{"compound": "monoclinic K3BSb2", "space_group": "C2/c, monoclinic", "system": "in the K3BAs2 lattice", "method": "TASK", "theoretical smallest valence-to-conduction band gap at the same k-point [eV]": 2.291}
{"compound": "trigonal SiGe", "space_group": "P3m1, trigonal", "method": "r2SCANh", "theoretical smallest valence-to-conduction band gap at the same k-point [eV]": 1.447}
{"compound": "monoclinic CoTeBr", "space_group": "P2_1/m, monoclinic", "system": "in the CoTeI lattice", "method": "rMGGAC", "theoretical smallest valence-to-conduction band gap at the same k-point [eV]": 1.127}
{"compound": "InS", "space_group": "I4/mmm", "system": "at 1.5 GPa", "measured": "InS (Pnnm) at ambient pressure: smallest direct gap 2.45 eV (single crystal, 290 K, electroreflectance)", "method": "hybrid DFT (HSE06)", "theoretical smallest valence-to-conduction band gap at the same k-point [eV]": 1.879}
{"compound": "tetragonal ScCs2I5", "space_group": "P4/mmm, tetragonal", "method": "hybrid DFT (HSE06)", "theoretical smallest valence-to-conduction band gap at the same k-point [eV]": 3.141}
{"compound": "triclinic Tl4Ag4S6TeSe", "space_group": "P1, triclinic", "system": "ε_[001] = +3.6%, uniaxial", "method": "hybrid DFT (HSE06)", "theoretical smallest valence-to-conduction band gap at the same k-point [eV]": 0.277}
{"compound": "Ba2Ca2Zn2AsPBi2", "space_group": "Cm", "system": "at 6 GPa", "method": "hybrid DFT (HSE06)", "theoretical smallest valence-to-conduction band gap at the same k-point [eV]": 0.876}
{"compound": "AgCdGaTe2Se", "space_group": "Cc", "system": "-3% biaxial strain in the (100) plane", "method": "hybrid DFT (HSE06)", "theoretical smallest valence-to-conduction band gap at the same k-point [eV]": 0.990, "strain-induced change in total energy [meV atom⁻¹]": 14.73, "avg. in-plane stress (+ = tension) [GPa]": -2.517}
{"compound": "tetragonal magnesium indium selenide", "space_group": "P-42m, tetragonal", "method": "DFT (r2SCAN)", "theoretical smallest valence-to-conduction band gap at the same k-point [eV]": 1.587}
{"compound": "orthorhombic Co2ClI5", "space_group": "Amm2, orthorhombic", "method": "r2SCAN+rVV10", "theoretical smallest valence-to-conduction band gap at the same k-point [eV]": 0.736}
{"compound": "cubic cesium lead chloride", "space_group": "Pm-3m, cubic", "system": "in the CsPbBr3 lattice", "method": "HSE06@PBE", "theoretical smallest valence-to-conduction band gap at the same k-point [eV]": 3.218}
{"compound": "Fr3KBr4", "space_group": "Cmmm", "method": "DD-r2SCANH", "theoretical smallest valence-to-conduction band gap at the same k-point [eV]": 6.739}
{"compound": "rhombohedral Zn2Pb2SSe3", "space_group": "R3m, rhombohedral", "method": "HSE12s", "theoretical smallest valence-to-conduction band gap at the same k-point [eV]": 1.655}
{"compound": "orthorhombic Al2GaInAu4S8", "space_group": "Amm2, orthorhombic", "method": "TASK", "theoretical smallest valence-to-conduction band gap at the same k-point [eV]": 1.204}
{"compound": "C5H2BrI2N", "space_group": "P21/c", "method": "DD-PBE0+SOC", "theoretical smallest valence-to-conduction band gap at the same k-point [eV]": 4.451}
{"compound": "Sc2SSe2", "space_group": "Immm", "method": "hybrid DFT (HSE06)", "theoretical smallest valence-to-conduction band gap at the same k-point [eV]": 1.903}